DFT results

crystal  space group  theory  volume per atom [Å³/atom]  expt.
BaGeS2  P21/c  r2SCAN+rVV10  27  -
In3TeCl7  Cm, #8  r2SCAN+rVV10  28  -
TeSeF  P-1, #2  r2SCAN+rVV10  22  -
Co5Cu  Amm2  DFT-r2SCAN  11  -
Fr2KMoF6  Fm-3m, #225  r2SCAN+U  20  -
TmNi2Si2  I4/mmm, #139  DFT-r2SCAN  14  -
Rb2LiNbS4  Fddd, #70  r2SCAN+rVV10  28  Rb2LiNbS4 (P-1): volume = 27.91 Å³/atom (diffraction)
V6CoSi  Pm-3  DFT-r2SCAN  13  -
Hf3WAl8  R3m, #160  DFT-r2SCAN  16  -
Ti4V2C3S3  C2/c, #15  DFT-r2SCAN  12  -
Sc2Pt3Cu4  C2/m  DFT-r2SCAN  15  -
LiHgUCl6  P312, #149  r2SCAN+rVV10  33  -
Cs2B12Br12  R-3, #148  r2SCAN+rVV10  25  -
Y3Au2In  P4/mmm, #123  DFT-r2SCAN  24  -
Ga2Al  C2/m, #12  DFT-r2SCAN  17  -
K6Fe3Br14  P1, #1  r2SCAN+U+rVV10  32  -